{"compound": "beta-InSe", "method": "PBE+D3(BJ)", "hole mass (harmonic mean over directions) [m_e]": 0.122, "lab value": "InSe (3-layer polytype, R3m): hole mass = 0.73 m_e (in the basal plane, photoluminescence of acceptor levels)"}
{"compound": "Be2BrCl3", "space_group": "Cm", "method": "LDA", "hole mass (harmonic mean over directions) [m_e]": 3.426}
{"compound": "LiBiO3", "space_group": "#148", "method": "PBE", "hole mass (harmonic mean over directions) [m_e]": 4.170, "elastic constant C11 [GPa]": 153.9, "elastic constant C12 [GPa]": 70.96, "elastic constant C13 [GPa]": 9.91, "elastic constant C33 [GPa]": 65.67, "elastic constant C44 [GPa]": 0.20}
{"compound": "Hf3S4Se2", "space_group": "#8", "method": "PBE+D3(BJ)", "hole mass (harmonic mean over directions) [m_e]": 0.313}
{"compound": "ZrSSe", "space_group": "#156", "system": "ultrathin sheet, 3-layer-thick film", "method": "PBE+D3(BJ)", "hole mass (harmonic mean over directions) [m_e]": 0.213}
{"compound": "TiRuO3", "space_group": "#161", "method": "r2SCAN+rVV10", "hole mass (harmonic mean over directions) [m_e]": 1.087}
{"compound": "2H-WSSe", "space_group": "#186", "system": "ultrathin sheet, 2-layer-thick film", "method": "PBE+D3(BJ)", "hole mass (harmonic mean over directions) [m_e]": 1.062}
{"compound": "GeH", "space_group": "P-3m1", "system": "sheet, 2 layers", "method": "rev-vdW-DF2", "hole mass (harmonic mean over directions) [m_e]": 0.094}
{"compound": "Hf2ZrS6", "space_group": "#12", "system": "ultrathin sheet, 2-layer-thick film", "method": "PBE", "hole mass (harmonic mean over directions) [m_e]": 0.259}
{"compound": "Bi2SeSCl2", "space_group": "#26", "method": "LDA", "hole mass (harmonic mean over directions) [m_e]": 0.827}
{"compound": "H2CuSO5", "space_group": "#2", "method": "PBE+D3(BJ)", "remark": "doubtful", "hole mass (harmonic mean over directions) [m_e]": 2.205}
{"compound": "Ga4TeSeS2", "space_group": "#8", "system": "ultrathin sheet, 2-layer-thick film", "method": "rev-vdW-DF2", "hole mass (harmonic mean over directions) [m_e]": 0.212}
{"compound": "TiSiO4", "space_group": "#3", "method": "PBEsol", "remark": "doubtful", "hole mass (harmonic mean over directions) [m_e]": 2.215}
{"compound": "Ge5STe4", "space_group": "#8", "method": "GLLB-SC", "hole mass (harmonic mean over directions) [m_e]": 0.249}
{"compound": "Ga10SbP7As2", "space_group": "#6", "method": "PBEsol", "hole mass (harmonic mean over directions) [m_e]": 0.202, "energy of mixing from Ga5P4As and Ga5Sb4As in the R3m structure [meV/atom]": 21.22}
{"compound": "Ga2LuScO6", "space_group": "Cm", "method": "PBEsol", "remark": "doubtful", "hole mass (harmonic mean over directions) [m_e]": 1.611}